Simulation summary

- rhombohedral PbRhCl6 in R-3m, #166: PBEsol theoretical band gap 0.00 eV
- hexagonal W4TiC5 in P-6m2, #187: r2SCAN-L mean density of states in a window of roughly ±0.2 eV centred on EF 0.311 states/eV per atom, spin polarization around the Fermi energy 29.84 %, largest single-site spin moment (m_max) 0.435 μ_B
- orthorhombic Zr2O in Pnnm, #58: optB86b-vdW volume per atom 15.7 A^3/atom
- In2Al4N3Sb3 in P3m1: r2SCAN (remark: without LO-TO splitting) highest-frequency Γ mode without LO–TO splitting 697 cm⁻¹
- A15 Mo3Sn in Pm-3n, +1.6% biaxial strain in the (110) plane: HSE06 volume per atom 16.6 A^3/atom
- rhombohedral Al7As5Sb2 in R3m, #160, P = 1.5 GPa: r2SCAN (remark: without LO-TO splitting) highest-frequency Γ mode without LO–TO splitting 393 cm⁻¹
- orthorhombic Nb3B4 in Immm, #71: r2SCAN lattice parameter a 3.145 angstrom, b-axis lattice constant 3.303 angstrom, unit cell dimension c 14.09 angstrom, D_calc 7.304 g/cc, nearest-neighbor distance averaged over all atoms 2.071 angstrom, shortest center-to-vertex distance in the Nb coordination polyhedron 2.371 angstrom [experiment: a = 3.137, b = 3.305, c = 14.82 Å (diffraction, on the paper's own axes), density 7.33 g/cm³ (D7b, orthorhombic)]
- chalcopyrite ZnSiAs2 in I-42d, #122: HSE06 theoretical band gap 1.82 eV [experiment: band gap 1.7 eV]
- trigonal BaMg2SbBi in P3m1, #156: PET-OMAD-S (machine-learned potential) (remark: without LO-TO splitting) highest-frequency Γ mode without LO–TO splitting 225 cm⁻¹
- Cd2MgHg2ZnS6 in Cm: PBEsol+D3 (remark: doubtful: it includes the strain energy of another functional's geometry) heat of formation -0.69 eV atom⁻¹
- gamma′-Ni3Al in Pm-3m, +1.2% biaxial strain in the (110) plane: SOGGA magnetization M 0.18 μB per atom [experiment: unstrained Ni3Al (L12, Pm-3m): saturation moment per atom 0.0575 μB]
- open-framework Si (Si24), +0.5% (010) biaxial strain: EDIP (force field) energy difference ΔE with respect to the unstrained lattice 0.411 meV atom⁻¹, average in-plane stress (tensile positive) 0.577 GPa